At the r2SCAN level, tetragonal SrAl2Sn2 (I4/mmm) shows a C_abs/V of a small sphere in water (400–700 nm) of 9.7 μm²/μm³ and a C_abs/V of a small sphere in water (700–1350 nm) of 4.4 μm²/μm³.
According to r2SCAN+rVV10, orthorhombic TiSnS3 (Pnma) has a mean net atomic charge of Ti from Bader analysis of 1.87 e, a mean net atomic charge of Sn from Bader analysis of 1.12 e and a mean net atomic charge of S from Bader analysis of -1.00 e.
At the r2SCAN level, trigonal ZnPt2Se3 (P-3m1) shows a spectral reflectance R(λ) at 450 nm of 50 %, a spectral reflectance R(λ) at 550 nm of 47 %, a spectral reflectance R(λ) at 633 nm of 48 % and a spectral reflectance R(λ) at 650 nm of 48 %.
At the r2SCAN+U level, monoclinic Pb8Ti8O23 (Pm) shows a G-modulus of 37.0 GPa, a Young's modulus of 92.9 GPa, a negative ratio of transverse to axial strain of 0.26, a mass density of 7.68 g/cm³, a bulk modulus B of 20.5 GPa and a universal anisotropy index (5G_V/GR + KV/KR − 6) of 18.
At the r2SCAN+rVV10 level, C16H14CoN4O2S2 (P-1) shows an atomic volume of 10.7 Å3/atom. In experiments on it, the volume is 11.77 Å³/atom (293 K, diffraction).
According to r2SCAN, triclinic Rb2USi4O12 (P-1) has a principal component of the electric field gradient at the uranium site of 85.1 ×10²¹ V/m² and a η of the EFG at U of 0.17.
At the r2SCAN shifted to the HSE06 gap level, monoclinic Sr2Cu2NpS5 (C2/m) shows a refractive index at 589 nm nearly normal to the bc plane of 2.71, a RI at 589 nm (along b) of 3.17 and a n (λ = 589 nm, E at 5° to c) of 3.62.
According to r2SCAN, Sr2Mg4Zn3Ga (P-4m2) has a C_abs/V of a small sphere in water (400–700 nm) of 25 μm²/μm³ and a C_abs/V of a small sphere in water (700–1350 nm) of 3.4 μm²/μm³.